First-principles data

- CsI2Cl [Pnma]: r²SCAN+rVV10 cell volume per atom 41 Å³/atom
- Ni₃CdZn₂ [P4/mmm]: DFT-r2SCAN cell volume per atom 13 Å³/atom
- NaSr₂Sn₃ [Cmcm]: r²SCAN+rVV10 cell volume per atom 33 Å³/atom
- Cu3Be2H [I4/mmm]: DFT-r2SCAN cell volume per atom 9 Å³/atom
- LiTmO₂ (lithium thulium oxide) [Pnma]: DFT-r2SCAN cell volume per atom 12 Å³/atom
- Ba₂PtIrN₂ [C2/m]: DFT-r2SCAN cell volume per atom 23 Å³/atom
- Li4Sr3Ti2N6 [C2/m]: DFT-r2SCAN cell volume per atom 14 Å³/atom
- BaAu [Pnma]: DFT-r2SCAN cell volume per atom 34 Å³/atom; vs experiment: volume 32.83 Å³/atom (diffraction)
- KNb₅O₁₃ [Pbcm]: DFT-r2SCAN cell volume per atom 14 Å³/atom; vs experiment: volume 13.42 Å³/atom (150 K, diffraction)
- Sc₂SCl₂ [P-3m1]: r²SCAN+rVV10 cell volume per atom 21 Å³/atom
- MgRhSb [F-43m]: DFT-r2SCAN cell volume per atom 20 Å³/atom
- BaMgBi₂ [P2₁/m]: r²SCAN+rVV10 cell volume per atom 34 Å³/atom
- AgO (silver(I,III) oxide) [C2/m]: r²SCAN+rVV10 cell volume per atom 13 Å³/atom; vs experiment: AgO (C2/c): volume 13.31 Å³/atom (diffraction)
- antiperovskite Sc₃PbB: DFT-r2SCAN cell volume per atom 20 Å³/atom; vs experiment: volume 19.75 Å³/atom (diffraction)
- BaLaAgCl6 [P-6]: DFT-r2SCAN cell volume per atom 26 Å³/atom
- MgIr₂In [Fm-3m]: DFT-r2SCAN cell volume per atom 16 Å³/atom
- Na₂ZnSnSe₄ [C2]: r²SCAN+rVV10 cell volume per atom 26 Å³/atom
- Ni₃Pb₂S₂ [R-3m]: DFT-r2SCAN cell volume per atom 18 Å³/atom; vs experiment: volume 17.51 Å³/atom (diffraction)
- SrCaAg₂Bi₂ [P2₁/m]: DFT-PBEsol cell volume per atom 27 Å³/atom
- BiCuI [R-3m]: r²SCAN+rVV10 cell volume per atom 31 Å³/atom
- La2MgNi2 [P4/mbm]: DFT-r2SCAN cell volume per atom 23 Å³/atom
- CsGaH4 [Imm2]: DFT-r2SCAN cell volume per atom 21 Å³/atom
- YCl3 [P63/m]: r²SCAN+rVV10 cell volume per atom 24 Å³/atom; vs experiment: YCl3 (C2/m): volume 31.05 Å³/atom (diffraction)
- marcasite iron(II) disulfide: r²SCAN+rVV10 cell volume per atom 13 Å³/atom; vs experiment: volume 13.61 Å³/atom (diffraction)
- Cu₃Ga₄Ge [I4/mcm]: DFT-r2SCAN cell volume per atom 15 Å³/atom
- La₂C₂I [C2/c]: DFT-r2SCAN cell volume per atom 24 Å³/atom
- Tl3OCl [Pm-3m]: DFT-HSE06 cell volume per atom 29 Å³/atom
- CdC2O4 [P21/c]: DFT-r2SCAN cell volume per atom 12 Å³/atom; vs experiment: volume 11.66 Å³/atom (293 K, diffraction)
- LiPtSi₄ [I4/mcm]: DFT-r2SCAN cell volume per atom 14 Å³/atom
- Sr₂(CO₃)(SeO₃) [Pm]: DFT-r2SCAN cell volume per atom 14 Å³/atom
- Ni₄FeO₅ [I4/m]: r²SCAN+U cell volume per atom 9 Å³/atom
- KH₃Cl₄ [R3m]: r²SCAN+rVV10 cell volume per atom 24 Å³/atom